First-principles data

Calculations on 4H-carborundum (biaxially strained by -3% in the (0001) plane) with TASK yield an electron effective mass of 0.32 m_e. Experimentally, unstrained SiC (4H, P63mc) has an electron mass of 0.36 m_e (conductivity). With Stillinger-Weber (force field), we obtain for ordered CdS0.6Se0.2Te0.2 (Imm2) a shear modulus (Hill average) of 32.44 GPa and a Young's modulus (Hill average) of 81.35 GPa. With PBE+D3, we obtain for ordered Mg0.25Cd0.25Zn0.5O (Pm) (uniaxial ε_[001] = +2%, ε⊥ = 0) an electron effective mass of 0.16 m_e. Calculations on SnCdGe2O7 (C2) with r2SCAN meta-GGA yield a volume of 13 Å³/atom. Calculations on SnHfSrBaO6 (P4/nmm) with GGA-PBEsol yield an elastic constant C33 of 327.2 GPa and an elastic constant C44 of 87.91 GPa. Calculations on lead nickel tungstate (Pb2NiWO6) (Fm-3m) (uniaxial strain ε = -2% along [001]) with MACE-MPA-0 (machine-learned potential) yield an energy relative to the unstrained cell of 2.773 meV/atom and a uniaxial stress, positive in tension of -3.485 GPa. Calculations on NaYIr5Au5 intermetallic (Cmm2) with GGA-PBE yield a density of states within about 0.4 eV of the Fermi level of 0.691 states/eV per atom. Calculations on cadmium(II) telluride (CdTe) (P6_422) with GGA-PBEsol yield a density of 6.563 g/cm³, a mean distance to the nearest neighbour of 2.837 Å, a lattice constant a of 4.526 Å and a mean distance from the Cd site to its 4 nearest neighbours of 2.837 Å. In the lab, CdTe (F-43m) shows a density of 5.849 g/cm³. Calculations on Zn4Mg3S3Se4 (Imm2) with GGA-PBEsol yield a lattice constant a of 3.987 Å, a lattice constant b of 3.987 Å, a lattice constant c of 39.57 Å, a density of 3.941 g/cm³, a mean distance to the nearest neighbour of 2.418 Å and a shortest distance from Mg to its first shell of neighbours of 2.443 Å. With PET-OMat-S (machine-learned potential), we obtain for In3AlP2As2 (Pmm2) (+3% biaxial strain in the (001) plane) a volume of 27 Å³/atom. With r2SCAN meta-GGA, we obtain for CaAg intermetallic (Cmcm) (biaxially strained by +0.5% in the (001) plane) a longest distance from Ag to its first shell of neighbours of 3.242 Å and a strain normal to the (001) plane of -0.416 %. With PBE+D3(BJ), we obtain for GdAlO3 (P3m1) a calculated band gap of 2.3 eV. In experiments on GdAlO3 (Pnma), the optical gap is 7.08 eV (host exciton energy). With GGA-PBEsol, we obtain for B2 TiRu (Pm-3m) a density of states within about 0.2 eV of the Fermi level of 0.251 states/eV per atom, a mean Fermi velocity of 7.346 10⁵ m/s, a shear modulus (Hill average) of 116.5 GPa, a Young's modulus (Hill average) of 299.7 GPa, an elastic constant C11 of 450.7 GPa and an elastic constant C12 of 126.3 GPa. Calculations on ordered In1.5Al0.5O3 (R3) (biaxially strained by +2% in the (10-10) plane) with DFT-LDA (remark: doubtful) yield a hole mass (harmonic mean over directions) of 1.820 m_e and an energy relative to the unstrained cell of 7.633 meV/atom. With GGA-PBEsol, we obtain for ordered InP0.4As0.6 (R3m) (biaxially strained by +1.5% in the (11-20) plane) a volume of 28 Å³/atom. With GGA-PBEsol, we obtain for ReNi4 intermetallic (I4/m) a volume of 11 Å³/atom. Calculations on ordered Sn0.5GeSi1.5N4 (Pm) (uniaxial strain ε = +1% along [001]) with PET-OMat-S (machine-learned potential) yield a volume of 12 Å³/atom. Calculations on ordered In0.5Ga0.5P (Pmn2_1) (biaxially strained by -1.5% in the (001) plane) with GFN1-xTB (tight binding) yield an energy relative to the unstrained cell of 3.385 meV/atom and a mean in-plane stress, positive in tension of -1.531 GPa. Calculations on GaAgSeS (I2_12_12_1) (biaxially strained by -3% in the (001) plane) with GLLB-SC yield a hole mass (harmonic mean over directions) of 0.335 m_e. Calculations on MoZrNb2Ta2N6 (P-6) with SevenNet-0 (machine-learned potential) yield a volume of 12 Å³/atom. Calculations on the titanium tantalum vanadium nitride Ti3Ta2VN6 (Amm2) with PET-OMat-S (machine-learned potential) yield a bulk modulus of 290 GPa. With GGA-PBE, we obtain for the chromium zinc germanide Cr7Zn6Ge2 (Fd-3m) a volume of 15 Å³/atom. With HSE06 hybrid DFT, we obtain for a 2D slab of PbGeSe2Te (in the PbSnSe2Te lattice) a calculated band gap of 0.0 eV. Calculations on a 2D slab of vanadium oxymonochloride (VOCl) with GGA-PBEsol yield a lattice constant a of 3.274 Å, a lattice constant b of 3.830 Å, a mean distance to the nearest neighbour of 2.078 Å and a height between the outermost atoms of 4.958 Å.